- hexagonal VMo2NbS8 (space group P-6m2): SevenNet-l3i5 (machine-learned potential) (remark: doubtful: it includes the strain energy of another functional's geometry) E_f -0.9 eV per atom
- orthorhombic Ti3CaBa2O9 (space group Cmmm), [001]–[100] shear strain: +2.4%: HSE06+D3(BJ)-ATM calculated band gap Eg 3.2 eV
- trigonal Ta2W2SSe7 (space group P3m1): rev-vdW-DF2 E_f -0.7 eV per atom
- Cs2AgScCl6 (space group P-3m1): WC calculated band gap Eg 2.8 eV
- monoclinic In2GeSiO7 (space group Cm): SevenNet-l3i5+D3(BJ) (machine-learned potential) bulk modulus 129 GPa
- trigonal Zn2Hg2S3Se (space group P3m1): DFT-LDA volume per atom 22 Å³ per atom
- Na4Au2SbAs (space group Amm2): GLLB-SC orientationally averaged effective hole mass (harmonic average) 0.561 m0
- tetragonal AlGa3Y4N8 (space group P-4): PET-MAD-S 1.6 (machine-learned potential) single-crystal elastic constant C44 81.44 GPa, Hill-averaged Poisson ratio 0.325, vL (polycrystal) 6.462 km s⁻¹, transverse acoustic velocity vT in polycrystalline form 3.292 km s⁻¹, Debye temperature from elastic constants 455.8 K
- HgTe (space group F-43m), on the lattice of CdTe: DFT (PBE) (remark: doubtful) polycrystalline shear modulus in the Voigt-Reuss-Hill approximation 11.92 GPa, isotropic Young's modulus in the Voigt–Reuss–Hill (VRH) scheme 32.27 GPa, single-crystal elastic constant C11 45.67 GPa, single-crystal elastic constant C12 32.48 GPa, single-crystal elastic constant C44 17.70 GPa, Hill-averaged Poisson ratio 0.354; vs experimental value: unstrained HgTe (F-43m): shear modulus = 14.7 GPa, Young's modulus = 39.4 GPa (290 K, Hill average from single-crystal stiffnesses), C44 = 21.23 GPa (single crystal, 298 K), Poisson's ratio = 0.344 (isotropic average of measured elastic constants); unstrained HgTe (zincblende, F-43m): C11 = 54.8 GPa (290 K), C12 = 35.8 GPa (300 K)
- orthorhombic Zr2SrBaO6 (space group Imm2): DFT (PBEsol) d_max from Ba to its first coordination shell 3.226 angstrom
- rhombohedral CoAl (cobalt aluminide) (space group R-3m), (0001) in-plane biaxial strain of -1%: DFT (PBE) out-of-plane strain normal to (0001) 0.462 %
- GeZrO4 (space group Pc): PBE+U (remark: doubtful) orientationally averaged effective hole mass (harmonic average) 3.323 m0
- TiSnSe4 (space group P-3m1), +1.5% biaxial strain in the (0001) plane: DFT-LDA D(E) averaged from about 0.2 eV below to about 0.2 eV above EF 0.234 states/eV per atom, E(ε) − E(0) 4.236 meV atom⁻¹, average in-plane normal stress (+ tensile, − compressive) 1.937 GPa
- orthorhombic W3GeSi5 (space group Imm2), [100]–[001] shear strain: +1.5%: DFT (PBE) E(ε) − E(0) 1.877 meV atom⁻¹, shearing stress 2.858 GPa
- rhombohedral PtIr6 (space group R-3m), uniaxial strain ε = -0.5% along [0001]: DFT (PBE) unit-cell parameter a 2.748 angstrom, cell parameter along the c axis 46.85 angstrom, ρ 21.92 g/cm3, avg. NN distance rNN 2.715 angstrom, shortest Pt–neighbor distance in the first coordination shell 2.748 angstrom, d_max from Pt to its first coordination shell 2.786 angstrom
- zinc blende aluminum phosphide (space group F-43m): r²SCAN+D3(BJ) volume per atom 20 Å³ per atom